Calculated properties

Compound  Symmetry  System  Functional  Remark  Result  measured
Pt5ZnSi (platinum zinc silicide)  P4/mmm  -  PET-OMat-S (machine-learned potential)  -  V/N 15.5 Å³/atom  -
CdAlAsTe  R3m  lattice parameters set to CdAlSbTe values  DFT-PBEsol  -  bulk modulus K 29 GPa  -
V3Ge  Cmcm  -  HISS+SOC  -  calculated E_g 0.00 eV  V3Ge (Pm-3n): band gap 0 eV (a metal, no gap)
intermetallic Ag6ZnGa  P-6m2  at a pressure of 6 GPa  CHGNet 0.3.0 (machine-learned potential)  -  V/N 16.4 Å³/atom  -
ZrTiMoO6 (zirconium titanium molybdenum oxide)  Cm  -  DFT-PBEsol  -  largest local spin magnetic moment μ_spin 1.406 μB  -
intermetallic Cu3ZnAl2  Immm  -  SCAN+rVV10  doubtful: it includes the strain energy of another functional's geometry  relative energy E_rel (reference: Imma ordering) -2.041 meV atom⁻¹  -
SrPbHf2O6  Imm2  -  MACE-MPA-0 (machine-learned potential)  -  bulk modulus K 161 GPa  -
LaN2 (lanthanum nitride)  Fm-3m  -  DFT-HSE06  -  DOS within ~0.2 eV of E_F 1.014 states/eV per atom; mean Fermi velocity ⟨v_F⟩ 3.952 10⁵ m/s  -